Computed values

Crystal	Space group	System	Functional	Result	expt.
indium gallium phosphide (In2GaP3)	No. 119	-	HSE06	computed minimum direct band gap 1.662 eV	-
Mo2 S7 Se1 W2	No. 156	-1.5% equibiaxial strain in (0001)	GLLB-SC	computed minimum direct band gap 1.774 eV	-
FrCs3I4	Cmmm	-	HSE06	computed minimum direct band gap 4.771 eV	-
Cd1 Se1 Te1 Zn1	No. 24	-	r2SCAN	computed minimum direct band gap 1.158 eV	-
Cd5 Mg1 S4 Te2	No. 156	-	r2SCAN	computed minimum direct band gap 0.372 eV	-
pyrite-type platinum diarsenide	-	-	HSE06	computed minimum direct band gap 1.458 eV	-
2H-gallium phosphide	-	P = 1.5 GPa	GW (G0W0 from PBE)	computed minimum direct band gap 2.080 eV	GaP (wurtzite, P63mc): band gap = 2.13 eV (nanostructure, 4 K)
ZrNBr	R-3m	-	GW (G0W0 from r2SCAN)	computed minimum direct band gap 3.020 eV	-
Rb4HClBr2	P2/m	-2% uniaxial strain along [001]	HSE06	computed minimum direct band gap 4.720 eV; energy relative to the unstrained structure 0.735 meV atom⁻¹; stress along the uniaxial loading direction (positive for tension) -0.307 GPa	-
Pb5 S1 Se4	No. 12	-	HSE06	computed minimum direct band gap 0.793 eV	-
CdI2-type SiS2	P-3m1	at 1.5 GPa	r2SCAN+D3(BJ)	computed minimum direct band gap 2.355 eV	-
Ag2 Ga2 S3 Te1	No. 5	+1.5% biaxial (010) strain at constant perpendicular cell length	revPBE0	computed minimum direct band gap 2.547 eV; energy relative to the unstrained structure 3.698 meV atom⁻¹; direction-averaged in-plane stress σip (positive for tension) 1.564 GPa	-